First-principles data

## Cu1 O4 Sr1 [P-1, No. 2]
r2SCAN meta-GGA results
formation energy: -1.29 eV atom⁻¹

## Ge2Te2Se [Cmc21]
r2SCAN+rVV10 results
formation energy: -0.05 eV atom⁻¹

## Hf1 O5 Y2 [Pnma, No. 62]
r2SCAN meta-GGA results
formation energy: -3.84 eV atom⁻¹

## Cs2 F6 Na1 V1 [C2/m, No. 12]
r2SCAN+U results
formation energy: -3.18 eV atom⁻¹

## LiCuO [I4/mmm]
r2SCAN meta-GGA results
formation energy: -1.30 eV atom⁻¹
expt.: formation enthalpy = -391.1 kJ/mol (powder, 298 K, HCl solution calorimetry at room temperature)

## Ag1 S1 Sb1 Se1 [R3m, No. 160]
r2SCAN+rVV10 results
formation energy: -0.12 eV atom⁻¹

## Be1 Cl4 Li2 [Pnma, No. 62]
r2SCAN meta-GGA results
formation energy: -1.90 eV atom⁻¹
expt.: Be1 Cl4 Li2 (phase not stated): formation enthalpy = -1320 kJ/mol (298 K)

## Ca2 Nb1 O6 Sc1 [P21/c, No. 14]
r2SCAN meta-GGA results
formation energy: -3.42 eV atom⁻¹

## Ca1 Co2 F6 [P-31m, No. 162]
r2SCAN+U results
formation energy: -2.97 eV atom⁻¹

## Sc1 Te2 Tl1 [R-3m, No. 166]
r2SCAN+rVV10 results
formation energy: -1.08 eV atom⁻¹

## Cs2 Na1 O4 V1 [P21/m, No. 11]
r2SCAN meta-GGA results
formation energy: -2.38 eV atom⁻¹

## Ca1 F4 Sr1 [R-3m, No. 166]
r2SCAN meta-GGA results
formation energy: -4.23 eV atom⁻¹

## CsYbS2 [R-3m]
r2SCAN+rVV10 results
formation energy: -1.94 eV atom⁻¹

## Br6 Dy1 Li1 Rb2 [Fm-3m, No. 225]
r2SCAN+rVV10 results
formation energy: -2.03 eV atom⁻¹

## Ba2 In1 Ir1 O6 [C2/m, No. 12]
r2SCAN meta-GGA results
formation energy: -2.05 eV atom⁻¹

## Ge2TeSe [R3m]
r2SCAN+rVV10 results
formation energy: -0.07 eV atom⁻¹

## C3 Ga1 N1 Si3 [Pm, No. 6]
r2SCAN meta-GGA results
formation energy: -0.41 eV atom⁻¹

## Ba6ZnRu2O12 [C2/m]
r2SCAN meta-GGA results
formation energy: -2.37 eV atom⁻¹

## Cl2 Nb1 Se2 [P-1, No. 2]
r2SCAN+rVV10 results
formation energy: -1.17 eV atom⁻¹

## Ba2 Cd1 S3 [Pnma, No. 62]
r2SCAN+rVV10 results
formation energy: -1.93 eV atom⁻¹

## NiAs-type AlAs
r2SCAN meta-GGA results
formation energy: -0.31 eV atom⁻¹
expt.: AlAs (F-43m): formation enthalpy = -116.3 kJ/mol, or -0.6027 eV/atom (298.15 K)

## Nb2 O12 Sr3 Zr2 [R-3m, No. 166]
r2SCAN meta-GGA results
formation energy: -3.33 eV atom⁻¹

## La2MgHfO6 [P21/c]
r2SCAN meta-GGA results
formation energy: -3.63 eV atom⁻¹

## As1 B2 Ba2 F18 H3 [P63/mmc, No. 194]
r2SCAN meta-GGA results
formation energy: -2.92 eV atom⁻¹

## La3MnInS7 [P63]
r2SCAN meta-GGA results
formation energy: -1.93 eV atom⁻¹

## Al(OH)2I·2H2O [C2/c, No. 15]
r2SCAN+rVV10 results
formation energy: -1.44 eV atom⁻¹

## inverse weberite MnGaF5·2H2O
r2SCAN+U results
formation energy: -2.10 eV atom⁻¹

## Eu2PBr [R-3m]
r2SCAN+rVV10 results
formation energy: -1.83 eV atom⁻¹

## Sc8N5 [R-3m]
r2SCAN meta-GGA results
formation energy: -1.67 eV atom⁻¹

## K2SrCr2O8 [R-3m]
r2SCAN meta-GGA results
formation energy: -2.35 eV atom⁻¹

## Al1 C1 Co2 La2 [Immm, No. 71]
r2SCAN meta-GGA results
formation energy: -0.31 eV atom⁻¹

## C3 Cr2 N6 [R-3c, No. 167]
r2SCAN meta-GGA results
formation energy: -0.27 eV atom⁻¹